Q: What does GW (G0W0@r2SCAN) give for 1T-Lu2CCl2 (P-3m1)?
A: The calculated energy gap is 1.90 eV.

Task: estimate the r2SCAN result for Hf2IrTc (Amm2).
Answer: calculated energy gap 0.00 eV

Task: estimate the r2SCAN+rVV10 result for NaScTe2 (R-3m).
Answer: calculated energy gap 0.95 eV
Experiment gives it a band gap of 1.2 eV (powder, optical absorption).

Task: estimate the GW (G0W0@r2SCAN) result for O5Sc2Zr (P-1) (start: r²SCAN).
Answer: calculated energy gap 6.06 eV

Task: estimate the r2SCAN result for CuZn3 (Pmm2).
Answer: calculated energy gap 0.00 eV

Task: estimate the HSE06+D3 result for AsISn (R3m).
Answer: calculated energy gap 1.19 eV

Q: What does HSE06 give for SrCO3 (R3m)?
A: The calculated energy gap is 6.34 eV.

Q: What does HSE06 give for CsLiS (P4/nmm)?
A: The calculated energy gap is 3.45 eV.

Q: What does HSE06 give for Be7NbO9F (P2)?
A: The calculated energy gap is 2.58 eV.

Q: What does GW (G0W0@r2SCAN) give for BaH5NaPt (Imm2)?
A: The calculated energy gap is 2.45 eV.

Q: What does GW (G0W0@r2SCAN) give for Cs2MgO6Te2 (R-3m) (start: r²SCAN)?
A: The calculated energy gap is 6.28 eV.

Q: What does DD-r2SCANH with spin-orbit coupling give for Cs2AgGeCl5 (Cm)?
A: The calculated energy gap is 3.46 eV.

Task: estimate the HSE06 result for AlO6Sn2Ta (R3m).
Answer: calculated energy gap 2.95 eV

Q: What does DD-r2SCANH with spin-orbit coupling give for Ag2IF·H2O (P2_1)?
A: The calculated energy gap is 2.92 eV.

Q: What does r2SCAN give for AlZn5 (Cmmm)?
A: The calculated energy gap is 0.00 eV.

Q: What does HSE06 give for HfK3NaTe4 (Pnma)?
A: The calculated energy gap is 3.05 eV.